1. CuKScSe3 (space group No. 63): r2SCAN meta-GGA formation energy -1.29 eV/atom
2. Ba3Cs2Sn12 (space group No. 162): r2SCAN meta-GGA formation energy -0.39 eV/atom
3. F6GaLiSn (space group No. 7): r2SCAN meta-GGA formation energy -2.76 eV/atom
4. Al3Li2Pd4Rh (space group No. 166), NM calculation: r2SCAN meta-GGA formation energy -0.85 eV/atom
5. LaFeNiGe2 (space group I-4m2): r2SCAN meta-GGA formation energy -0.57 eV/atom
6. Ag2InSc (space group No. 225): DFT (PBE) formation energy -0.32 eV/atom
7. Ni2O11Sr4V2 (space group No. 166): r²SCAN+U formation energy -2.62 eV/atom
8. Ba2SrV2O8 (space group P-3): DFT (PBE) formation energy -2.81 eV/atom
9. Au2C3N3Tl (space group No. 8): r2SCAN meta-GGA formation energy 0.32 eV/atom
10. AgBiS2 (space group Pnma): r²SCAN+D4 formation energy -0.30 eV/atom [expt.: AgBiS2 (phase not stated): formation enthalpy -118.6 kJ/mol, or -0.3073 eV/atom (298 K, EMF)]
11. Cr3Li3S8V2 (space group No. 164): r²SCAN+rVV10 formation energy -1.30 eV/atom
12. RbBF4 (space group P42/nmc): r2SCAN meta-GGA formation energy -3.24 eV/atom [expt.: RbBF4 (Pnma): formation enthalpy -1880 kJ/mol]
13. LiN3Zr2 (space group No. 166): r2SCAN meta-GGA formation energy -1.51 eV/atom
14. NiS4Zn3 (space group No. 221): r2SCAN meta-GGA formation energy -0.60 eV/atom
15. AsLa2Pt2Si (space group No. 164): r2SCAN meta-GGA formation energy -1.33 eV/atom
16. Cs2F6Zr (space group No. 166): r2SCAN meta-GGA formation energy -3.68 eV/atom
17. CoLiO2 (space group No. 33): r²SCAN+U formation energy -1.55 eV/atom [expt.: CoLiO2 (R-3m): formation enthalpy -679.6 kJ/mol, or -1.761 eV/atom (powder, 300 K)]
18. KLuO2 (space group No. 166): DFT (PBE) formation energy -2.73 eV/atom
19. Li2O4ScY (space group No. 13): r2SCAN meta-GGA formation energy -3.13 eV/atom
20. I4TlY (space group No. 13): r2SCAN meta-GGA formation energy -1.34 eV/atom
21. Cl4V (space group No. 23): r²SCAN+U+rVV10 formation energy -1.21 eV/atom
22. Mn3O6Rb (space group No. 8): r2SCAN meta-GGA formation energy -2.08 eV/atom
23. SrAgSi (space group P-6m2): r2SCAN meta-GGA formation energy -0.35 eV/atom
24. DySb2Zn (space group No. 129): r2SCAN meta-GGA formation energy -0.57 eV/atom